Calculated properties

[hybrid DFT (HSE06)] olivine-type Cd2GeO4 in Pnma: calculated min. direct gap = 2.81 eV, calculated E_gap with SO coupling = 2.81 eV; vs experiment: optical gap 3.15 eV (taken as an indirect transition, at an unstated temperature, from photoelectrolysis spectra)